First-principles data

* monoclinic VTiB₂ in P2₁/c: PBEsol volume 9.6 Å³/atom
* tetragonal VKF₂Cl₂ in P4/mmm: r2SCAN volume 20.3 Å³/atom
* Pt4PdFe7 in P-1: PET-OMat-S (machine-learned potential) volume 13.7 Å³/atom
* orthorhombic CuCo₆Ti₅ in Immm: PBEsol volume 12.2 Å³/atom
* B11 AuTi, uniaxial strain ∥ [001]: -0.8%: LDA volume 16.0 Å³/atom [expt.: unstrained AuTi (Pm-3m): volume = 17.23 Å³/atom (diffraction)]
* rhombohedral ordered In₀.₇₅Al₀.₂₅Sb₀.₃₇₅As₀.₆₂₅ in R3m, external pressure of 1 GPa: SOGGA volume 28.4 Å³/atom
* RhPt5Cu4 in P4/mmm: PET-OMat-S (machine-learned potential) volume 14.0 Å³/atom
* orthorhombic Pb₂Mg in Pnma: PBEsol volume 27.2 Å³/atom
* monoclinic NiNb₂HfSi₄ in Pm: MACE-MPA-0 (machine-learned potential) volume 15.0 Å³/atom
* tetragonal NiRh₈ in I4/mmm, external pressure of 4 GPa: PBEsol volume 13.0 Å³/atom
* bcc Si in Im3̄m: MACE-MPA-0 (machine-learned potential) volume 14.4 Å³/atom [expt.: Si (Fd-3m): volume = 20.02 Å³/atom (300 K, diffraction)]
* orthorhombic ordered Cs₀.₅K₀.₂₅Rb₀.₂₅Mg₀.₅Cd₀.₅Sb in Fmm2, uniaxial strain ∥ [100]: +1.2%: r2SCAN volume 35.7 Å³/atom